[PBEsol] Ag4 Ge1 Pb2 S8 Si1 (C2, monoclinic): density = 5.391 g cm⁻³, average nearest-neighbour interatomic distance = 2.320 angstrom, lattice parameter a = 7.405 angstrom, b = 14.20 angstrom, cell length c = 7.048 angstrom, ∠(a, c) of the conventional cell = 90.09 deg
[PBEsol] tetragonal perovskite SrZrO₃ (remark: doubtful: it includes the strain energy of another functional's geometry): formation energy per atom = -3.4 eV per atom [experiment: SrZrO3 (Pnma): formation enthalpy -1767.3 kJ/mol (298 K)]
[PBE+D3(BJ)] ordered Ge₁.₅Si₁.₅N₄ (Pm, monoclinic), aluminum at the germanium position (site 2 of 3), 1/6 substitution (remark: doubtful): total magnetization of the cell = 0.001 μ_B, max. atomic spin moment m_s = 0.000 μ_B
[SCAN] LiFeAs (P4/nmm), neutral Li vacancy, 24-atom cell, from the pure elements (remark: doubtful: it includes the strain energy of another functional's geometry): formation enthalpy = 0.9 eV
[MACE-MPA-0 (machine-learned potential)] PdCoOSe (R3m) (remark: doubtful: it relaxed to a cell whose proportions differ from the given one's by over 8%): bulk modulus = 85 GPa
[PBE] Bi2 S5 Sb2 Se1, 2D sheet: maximum zone-centre phonon frequency ω_max of the modelled cell = 260.1 cm^-1
[SevenNet-l3i5 (machine-learned potential)] Co2 Ge1 Ni2 Si3 V4 (Fmm2, orthorhombic): formation energy per atom = -0.4 eV per atom
[LDA] B2 Fe1 Ni1 (Amm2, orthorhombic): cell volume per atom = 8 Å³/atom
[PBE+D3(BJ)] Mo2 S5 Se1 Ta1 (Cm, monoclinic): average layer-to-layer distance = 5.927 angstrom
[vdW-DF] Mo1 Si6 W2 (C222, orthorhombic), (001) surface plane, film thickness 6.6 Å: vacuum work function = 4.2 eV
[modified Tersoff (force field)] hexagonal diamond Si, neutral silicon interstitial, 36-site supercell, all Δμ = 0 relative to the elemental phases: formation enthalpy = 2.7 eV
[PBE] TaWMoP3 (P3m1), neutral P vacancy (next to 3 Mo and 3 Ta), 24-atom cell, from the pure elements: formation enthalpy = 3.4 eV
[r2SCAN] C2 Mo1 Si1 (P4̄m2, tetragonal): average DOS within approximately ±0.4 eV of the Fermi level = 0.642 states/eV per atom
[PBE] O2 Ti1 (Pnma, orthorhombic), (001) surface plane, film thickness 4.5 Å: ionization energy = 6.4 eV [experiment: O2 Ti1 (P42/mnm): ionisation energy 7.36 eV (single crystal, (001) face, photoelectron spectroscopy)]
[PBE+D3(BJ)] GaF3 (Pm-3m): CBM effective mass = 0.42 m_e
[HSE06@PBE] Te2GeO6 (P21/c): theoretical minimum vertical band gap = 5.399 eV
[PBEsol] Ge1 S2, 2D sheet: ionization energy = 5.6 eV
[PBEsol] Se1 Sn1, 2D sheet: lattice parameter a = 4.236 angstrom, b = 4.249 angstrom, average nearest-neighbour interatomic distance = 2.695 angstrom, geometric thickness (center to center of the outermost atoms) = 2.704 angstrom, mean bond length at the Sn site for 5-fold coordination = 2.940 angstrom
[PET-MAD-S 1.6 (machine-learned potential)] Al3 Lu1 (P6₃/mmc, hexagonal), (0001) surface plane, film thickness 4.6 Å: surface formation energy = 1.3 J/m2
[PBE] tetragonal WSi2 (I4/mmm), Zr substituting for W, 1 in 9: energy of substitution = 0.2 eV
[r2SCAN+SOC] Cl6 Tl2 W1 (Fm3̄m, cubic), (111) surface plane, film thickness 5.8 Å: average DOS within approximately ±0.2 eV of the Fermi level = 1.103 states/eV per atom
[optB88-vdW] Al2 Ni1 (P2₁/m, monoclinic), (010) surface plane, film thickness 7.0 Å: vacuum work function = 4.1 eV
[PBEsol] O2 Sn1, (100)-oriented film, thickness ≈ 12 Å, Se substituted for the outermost O: average DOS within approximately ±0.2 eV of the Fermi level = 0.097 states/eV per atom
[SevenNet-0 (machine-learned potential)] ordered PbSe₀.₂₅S₀.₇₅ (Pm3̄m, cubic): maximum zone-centre phonon frequency ω_max of the modelled cell = 76.39 cm^-1, E_mix (ref. PbS and PbSe, both Fm3̄m) = 8.135 meV per atom